Benchmark for Ba2YPaO6 (Fm-3m)

### Lattice constant a
| source | value | notes |
|---|---|---|
| r²SCAN | 8.799 Å | calculated |
| PBEsol | 8.742 Å | calculated |
| lab | 8.718 Å | X-ray powder camera |